Task: estimate the r2SCAN result for SnSi4C5 [I-4m2].
Answer: harmonic mean of the directional hole effective masses 0.516 m_e, shear modulus (VRH average) 167.5 GPa, E_VRH 395.4 GPa, C11 469.1 GPa and C12 24.14 GPa

Task: estimate the LDA result for rhombohedral MoN2Ru [No. 166] (pressure: 6 GPa).
Answer: computed bandgap energy 0.00 eV

Q: What does PET-MAD-S 1.6 (machine-learned potential) give for rhombohedral C7Nb3Ta4 [No. 166] (+1.5% (0001) biaxial strain)?
A: The E(ε) − E(0) is 5.285 meV per atom and the average in-plane stress (tensile positive) is 5.130 GPa.

Task: estimate the PBE result for orthorhombic FeGe2 [No. 69] (-1% (001) biaxial strain).
Answer: net magnetization 0.00 μB per atom

Task: estimate the PBEsol result for orthorhombic AlAs3B2 [No. 44].
Answer: longitudinal sound speed in the polycrystalline material 6.771 km/s, S-wave velocity of the polycrystalline material 4.082 km/s and Debye characteristic temperature from elastic data 528.9 K

Task: estimate the PBE result for a two-dimensional crystal of STeTi (ε_biax = +3% in plane) (remark: doubtful).
Answer: electronic density of states near the Fermi level (within about 0.2 eV) 0.322 states/eV per atom

Q: What does PET-MAD-S 1.6 (machine-learned potential) give for TiSn3S8 [R-3m] (+1% uniaxial strain along [11-20])?
A: The E(ε) − E(0) is 0.494 meV per atom and the uniaxial stress (tension positive) is 0.682 GPa.

Q: What does LDA give for TiSiS2 [Pmm2] (+1% uniaxial strain along [100]) (remark: doubtful: it includes the strain energy of another functional's geometry)?
A: The E(ε) − E(0) is 1.181 meV per atom.

In experiments on unstrained Ge (Fd-3m), the volume is 22.63 Å³/atom (298 K, diffraction).
Q: What does RPBE give for 4H-Ge [No. 194] (-2.4% (0001) biaxial strain)?
A: The average volume per atom is 23.5 Å³/atom.

Task: estimate the PBEsol result for orthorhombic CuGaZn [No. 47].
Answer: formation energy 0.00 eV per atom

Task: estimate the PBE result for rhombohedral AgAsSe2 [No. 166] (pressure: 0.5 GPa).
Answer: electronic density of states near the Fermi level (within about 0.2 eV) 0.104 states/eV per atom

Q: What does PBEsol+D3 give for trigonal ordered In0.5Ga0.5S0.125Se0.875 [No. 156] (under biaxial strain of +1.5% in the (0001) plane, other dimensions fixed) (remark: doubtful: the gap is so narrow that the bands may be inverted)?
A: The harmonic mean of the directional hole effective masses is 0.386 m_e.

Experimentally, As2Nb (monoclinic, C2/m) has a density of 7.41 g/cm³.
Task: estimate the PBE result for tetragonal As2Nb [No. 139].
Answer: mass per unit volume 7.928 g cm⁻³, mean nearest-neighbor separation 2.778 Å, a-axis length 3.442 Å, cell length c 8.584 Å and average As-site bond length (10 nearest neighbors) 2.836 Å

As measured, MoB2 (P6/mmm) has a volume of 8.14 Å³/atom (diffraction).
Task: estimate the PBEsol result for α-MoB2 [P6/mmm].
Answer: average volume per atom 8.6 Å³/atom

Q: What does PET-MAD-S 1.6+D3(BJ) (machine-learned potential) give for monoclinic ordered Ga0.5Al1.5O3 [No. 8] (+1% uniaxial deformation along [100])?
A: The average volume per atom is 9.6 Å³/atom.

Q: What does MACE-MPA-0 (machine-learned potential) give for SnSiO4 [F222] (-1% biaxial strain in the (001) plane)?
A: The E(ε) − E(0) is 0.760 meV per atom and the average in-plane stress (tensile positive) is -0.685 GPa.

Experiment gives BaO3Sn (Pm-3m) a band gap of 3.1 eV (perovskite).
Q: What does RPBE give for cubic perovskite BaO3Sn?
A: The computed bandgap energy is 0.92 eV.

Q: What does r2SCAN give for rhombohedral ordered In0.6Ga0.2Al0.2P [No. 160]?
A: The average volume per atom is 23.5 Å³/atom.

Q: What does GW (G0W0@LDA) give for CaH2O2 [P-3m1]?
A: The computed bandgap energy is 6.96 eV.

Q: What does SevenNet-0 (machine-learned potential) give for tetragonal ordered SrZr0.5Ti0.5O3 [No. 99]?
A: The average volume per atom is 13.8 Å³/atom.

Q: What does PBE give for Ti2MoWCN [Imm2] (+1.5% biaxial strain in the (001) plane, other dimensions held)?
A: The electronic density of states near the Fermi level (within about 0.2 eV) is 0.838 states/eV per atom, the E(ε) − E(0) is 9.537 meV per atom and the average in-plane stress (tensile positive) is 8.086 GPa.

Task: estimate the PBE result for orthorhombic AsGaSc2Ta2 [No. 22] (-1.6% (010) biaxial strain).
Answer: a-axis length 5.197 Å, lattice constant b 9.017 Å, cell length c 9.164 Å, mass per unit volume 9.225 g cm⁻³, mean nearest-neighbor separation 2.705 Å and minimum distance from As to its nearest neighbors 2.599 Å

Task: estimate the PBEsol result for monoclinic Mg3O4Sn [No. 8].
Answer: formation energy -2.29 eV per atom

Q: What does SevenNet-0 (machine-learned potential) give for CsRb3F2Br2 [I4/mmm]?
A: The formation energy is -2.13 eV per atom.

Task: estimate the PBEsol result for hexagonal Co6Ge6Mg [No. 191] (under biaxial strain of +3% in the (0001) plane, other dimensions fixed) (remark: doubtful).
Answer: E(ε) − E(0) 26.34 meV per atom

Task: estimate the r2SCAN result for perovskite GaO3Y.
Answer: average volume per atom 11.0 Å³/atom

Q: What does PBEsol give for orthorhombic AlCuNb2 [No. 47] (+1% (001) biaxial strain)?
A: The average volume per atom is 15.6 Å³/atom.

Q: What does PBE give for orthorhombic HfSi4V [No. 38] (pressure: 10 GPa)?
A: The average volume per atom is 13.8 Å³/atom.

Task: estimate the optB88-vdW result for hexagonal MoReS8W2 [No. 187] ([1-100], [11-20] shear strain component = +1.5%).
Answer: electronic density of states near the Fermi level (within about 0.4 eV) 0.281 states/eV per atom

Q: What does GFN1-xTB (tight binding) give for cubic GaPt7 [No. 225]?
A: The longitudinal sound speed in the polycrystalline material is 3.266 km/s, the S-wave velocity of the polycrystalline material is 0.602 km/s and the Debye characteristic temperature from elastic data is 80.46 K.

Task: estimate the GFN1-xTB (tight binding) result for Ga5Al2NAs6 [Cm] (remark: doubtful).
Answer: incompressibility 63 GPa

Task: estimate the LDA result for NTi (remark: without LO-TO splitting).
Answer: highest-frequency Γ mode without LO–TO splitting 553 1/cm